Benchmark for PuGe2 (I41/amd)

### Density
| source | value | notes |
|---|---|---|
| DFT (r2SCAN) | 9.86 g/cm³ | calculated |
| expt. | 10.98 g/cm³ | ThSi2 type, X-ray |

### Volume
| source | value | notes |
|---|---|---|
| DFT (r2SCAN) | 21.86 Å³/atom | calculated |
| expt. | 19.36 Å³/atom | diffraction |